First-principles data

BaCaNH [P63mc], -1.2% uniaxial strain along [0001]
functional: vdW-DF-cx
remark: doubtful
average electron effective mass: 2.98 m_0

delafossite CuScO2 [R-3m]
functional: r2SCAN+D3(BJ)
theoretical min. direct gap: 2.459 eV
experiment: optical gap 3.88 eV (3-layer polytype, powder, UV-vis absorption spectra)

rhombohedral LiSc4Ir2 [R-3m, #166]
functional: r2SCAN
average DOS within approximately ±0.2 eV of the Fermi level: 0.862 states/eV per atom
polycrystalline shear modulus in the Voigt-Reuss-Hill approximation: 25.22 GPa
VRH Young's modulus: 70.06 GPa
single-crystal elastic constant C11: 134.6 GPa
single-crystal elastic constant C12: 84.91 GPa
single-crystal elastic constant C13: 93.51 GPa

rhombohedral Zn3SnSe2Te2 [R3m, #160]
functional: r2SCAN
cell volume per atom: 23.1 Å^3/atom

MoAu8 [I4/mmm], on the lattice of MoIr8
functional: PBEsol
net magnetic moment μ: 0.11 μB per atom

triclinic C8H6Cl4 [P-1, #2], at the lattice parameters of C8H6Br4
functional: LDA
theoretical bandgap energy: 3.30 eV

WZnSi2 [I-4m2]
functional: LDA
cell volume per atom: 13.4 Å^3/atom

tetragonal LuHgSn2 [P4/nmm, #129], at the lattice parameters of LuGaSn2
functional: r2SCAN
remark: doubtful
average DOS within approximately ±0.2 eV of the Fermi level: 0.372 states/eV per atom

triclinic TaVPt2Se8 [P-1, #2]
functional: rVV10
net magnetic moment μ: 0.15 μB per atom

monoclinic Cu2HgPbSe2Te2 [C2, #5]
functional: r2SCAN
minimum first-shell distance around Te: 2.586 Å
distance from Te to its farthest first-shell neighbor: 2.917 Å

PdAg3Au3In5 [P3m1]
functional: r2SCAN
remark: doubtful: the k-mesh, or the interpolation on it, may be too coarse
lattice parameter along the a axis: 5.602 Å
length of lattice vector c: 9.578 Å

monoclinic C2H12Ga2N2 [P21/c, #14], at 2 gigapascals
functional: TASK
theoretical bandgap energy: 6.39 eV